Simulation summary

Formula & Space group & Case & Method & Remark & Result & expt. \\
\hline
ordered Sn₀.₂Si₀.₈C & R3m, rhombohedral & neutral vacancy on the Si sublattice (V_Si) (site 1 of 4), simulation box of 30 atoms & PBE & - & average outward relaxation of the first-neighbor shell around the defect 0.254 angstrom; max. displacement of host atoms 0.410 angstrom & - \\
NTa & P6₃/mmc, hexagonal & In atom occupying a Ta lattice site (In_Ta) (site 1 of 2), 1 out of 16 & PBE & - & ΔE_sub 4.82 eV & - \\
As₂Cu (100) surface & Pnnm, orthorhombic & 7.1 Å thick layer & PW91 & doubtful: it includes the strain energy of another functional's geometry & surface energy γ 0.70 J/m^2 & - \\
CGe₂Si₂Sn & Imm2, orthorhombic & - & PET-OMat-S (machine-learned potential) & - & heat of formation 0.19 eV per atom & - \\
In₃SSe₂ & Cm, monoclinic & free-standing 2D crystal, 2L & vdW-DF-cx & doubtful & IP 5.77 eV & - \\
Pb₂PdSn₂ & P2/c, monoclinic & - & PET-MAD-S 1.6 (machine-learned potential) & - & minimum optical phonon frequency ω_min at the Γ point (imaginary modes negative) 28.76 1/cm & - \\
ordered Na₀.₅Li₀.₅Ga₄ (010) surface & C2/m, monoclinic & 4.2 Å thick layer & r²SCAN+D3(BJ)-ATM & doubtful: it includes the strain energy of another functional's geometry & surface energy γ 0.76 J/m^2 & - \\
S₂Sn (110) surface & I4̄2d, tetragonal & 8.1 Å thick layer & PBE & doubtful: it includes the strain energy of another functional's geometry & surface energy γ 0.51 J/m^2 & - \\
B2 RuSi (110) surface & - & 8.2 Å thick layer & LDA & - & theoretical band-gap energy 0.00 eV & bulk RuSi (P213): band gap = 0.26 eV (electrical transport) \\
Pd₂Rh & C2/m, monoclinic & - & MACE-MPA-0 (machine-learned potential) & - & volume per atom 15.0 Å³/atom & - \\
α-SnO & P4/nmm & sheet, 4 layers & PBE+D3(BJ) & - & IP 4.19 eV & SnO (P4/nmm): ionisation energy = 4.65 eV (film, p-type, measured in air, photoelectron spectroscopy in air) \\
LaBiO2I2 & P4mm & sheet, 3 layers & HSE06@PBE & doubtful & E_vac − E_CBM 5.42 eV & - \\
ordered Hf₀.₅Ti₀.₅O₂ & P4̄2₁m, tetragonal & - & PBEsol & - & theoretical largest energy gap near the Fermi level 2.329 eV; theoretical energy gap between occupied and unoccupied states 2.329 eV & Hf0.5Ti0.5O2 (orthorhombic, Pbcn): optical gap = 3.42 eV (film, as deposited, indirect allowed transition, XPS Hf:Ti 0.48:0.52, optical absorption) \\
Ge3C & Cm & Sb substituting for Ge (site 1 of 12), 1 in 36 & PBEsol & doubtful: it relaxed to a cell whose proportions differ from the given one's by over 8% & density of states N(E) averaged over approximately E_F ± 0.4 eV 0.165 states/eV per atom & - \\
AgBiAsI & R3m & (11-20) surface, 8.3 Å film & PBE & doubtful: the cells may differ in a second way, such as a distortion that only some of them made, so their differences needn't come from the stated change & average nearest-neighbor distance ⟨d_NN⟩ 2.664 angstrom; z_max − z_min of the slab's atomic positions 7.918 angstrom; min. internuclear distance 2.527 angstrom & - \\
CdHfO₃ & R3c, rhombohedral & neutral vacancy on the O sublattice (V_O), 70-atom host supercell, chemical potentials taken from the elemental phases & PBEsol & - & formation energy E_f 4.61 eV & - \\
CMoV (100) surface & I4̄m2, tetragonal & 8.3 Å thick layer & LDA & - & vacuum work function 4.71 eV & - \\
AsIn₃P₂ & Imm2, orthorhombic & Si atom occupying an As lattice site (Si_As), dopant: Si, 11.1% & PBEsol & doubtful & net spin magnetization integrated over the cell 0.215 μ_B; highest spin magnetic moment among all atomic sites 0.026 μ_B & - \\
AgRb₂Sb & Cmcm, orthorhombic & - & PET-OMat-S (machine-learned potential) & - & heat of formation -0.38 eV per atom & - \\
TaTi3Si3Ge & Pmm2 & neutral Ta-on-Ge antisite, 32-atom cell & r²SCAN+SOC & - & density of states N(E) averaged over approximately E_F ± 0.4 eV 0.595 states/eV per atom & - \\
ordered CdSe₀.₇₅S₀.₂₅ & P4̄3m, cubic & Al atom occupying a Cd lattice site (Al_Cd), 1 out of 16 & r2SCAN & - & lattice parameter a 6.066 angstrom; doped-site bond distance d_avg, averaged over the 4 nearest neighbours 2.395 angstrom; volume change per atom -0.372 % & - \\
ordered In₀.₂₅Ga₀.₇₅As & P3m1, trigonal & - & PBE & - & heat of formation -0.29 eV per atom & - \\
BiBr₂P₂V & Pm, monoclinic & free-standing 2D crystal, 1-layer-thick film & PBE+D3(BJ) & doubtful & density of states N(E) averaged over approximately E_F ± 0.2 eV 0.332 states/eV per atom; spin polarization near the Fermi level 63.22 % & - \\
AlGa3P2As2 & Fmm2 & - & GFN1-xTB (tight binding) & - & alloy formation enthalpy from the P4̄m2 parent compounds Al₂PAs and Ga₂PAs -29.90 meV/atom & - \\